Simulation summary

Calculations on B2 cesium iodide with DFT-PBEsol yield a theoretical smallest valence-to-conduction band separation at the same k-point of 3.92 eV. In the lab, it shows a band gap of 6.2 eV.
Calculations on ErBiW2O9 (Pnma) with r2SCAN+D3 yield a formation energy from the elements of -2.54 eV atom⁻¹.
Calculations on Ba6SbB3S12 (P21/c) with r2SCAN+D3 yield a V/N of 25.4 A^3/atom. Experimentally, it has a volume of 25.59 Å³/atom (293 K, diffraction).
With revPBE, we obtain for CdNa2Ge2Se6 (Cc) (remark: it relaxed far from the starting structure) a lattice parameter a of 8.680 Å, a length of lattice vector b of 13.369 Å, a c of 12.833 Å and an interaxial angle β of 101.01 deg.
Calculations on orthorhombic zinc silicon nitride (Pna21) with RPBE yield a lattice parameter a of 5.318 Å, a length of lattice vector b of 6.359 Å and a c of 5.104 Å. When it is measured, a = 5.246, b = 6.28, c = 5.022 Å (powder XRD, on the paper's own axes).
Calculations on Ga5Ba4LiSe12 (P-421c) with DFT-PBEsol yield a lattice parameter a of 13.570 Å and a c of 6.473 Å. In the lab, it shows a = 13.591, c = 6.515 Å (93 K, diffraction).
Calculations on zirconium dodecaboride (ZrB12) (Fm-3m) with LAK yield a bulk modulus B0 of 240 GPa. When ZrB12 (Fm-3m) is measured, the bulk modulus is 234 GPa (from elastic constants measured at low temperature).
Calculations on jamesonite FePb4Sb6S14 with HSE06, corrected for spin-orbit coupling yield a theoretical electronic band gap of 1.93 eV.
Calculations on Au2V (Cmcm) with BEEF-vdW (remark: in its own antiferromagnetic order) yield a total magnetic moment per atom of 0.00 μB/atom.
Calculations on SnMn3 (P63/mmc) with optB86b-vdW (remark: in its own antiferromagnetic order) yield a total magnetic moment per atom of 0.00 μB/atom.
With r2SCANh, we obtain for inverse Heusler GaCoFe2 a total magnetic moment per atom of 1.77 μB/atom. As measured, GaCoFe2 (L2_1, Fm-3m) has a saturation moment per atom of 1.27 μB.
With revPBE, we obtain for defect chalcopyrite HgGa2Se4 (I-4) a V/N of 28.3 A^3/atom.
With r2SCANh, we obtain for zirconium trichloride (ZrCl3) (P63/mcm) (remark: in its own antiferromagnetic order) a total magnetic moment per atom of 0.00 μB/atom.
With r2SCAN0, we obtain for tungsten tetraboride (WB4) (P63/mmc) a V/N of 8.2 A^3/atom.
With DFT-PBEsol, we obtain for KV2O13I3 (Ima2) a formation energy from the elements of -1.26 eV atom⁻¹.
Calculations on palladium cobaltate delafossite with rVV10 yield a bulk modulus B0 of 198 GPa. Experiment gives CoPdO2 (R-3m) a bulk modulus of 224 GPa (3-layer polytype, powder, high-pressure XRD to 10 GPa).
Calculations on FeGeO6H6 (P1) with vdW-DF3-opt2 yield a site-resolved spin magnetic moment of Fe of 3.41 μB.
Calculations on rock salt cesium fluoride with rev-vdW-DF2 yield a theoretical smallest valence-to-conduction band separation at the same k-point of 5.68 eV.
With DFT-r2SCAN, we obtain for Tl2SnS3 (C2/m) a lattice parameter a of 23.467 Å, a length of lattice vector b of 3.874 Å, a c of 7.465 Å and an interaxial angle β of 91.72 deg.
Calculations on 211 MAX phase vanadium aluminum carbide with BEEF-vdW yield a single-crystal elastic constant C33 of 326 GPa, a single-crystal elastic constant C44 of 150 GPa and a single-crystal elastic constant C66 of 130 GPa.
With RPBE, we obtain for NaCl-type lithium bromide a lattice parameter a of 5.625 Å. As measured, it has a = 5.501 Å (NaCl structure, 299 K).
With vdW-DF2, we obtain for neodymium gallate (NdGaO3) (Pnma) (remark: without LO-TO splitting) a top zone-centre optical mode of 581 cm⁻¹.
Calculations on alpha-indium(I) chloride with DFT-r2SCAN yield a lattice parameter a of 12.360 Å. Experiment gives InCl (P213) a = 12.368 Å (cubic).
With rev-vdW-DF2, we obtain for HT-LCO a theoretical smallest valence-to-conduction band separation at the same k-point of 1.13 eV.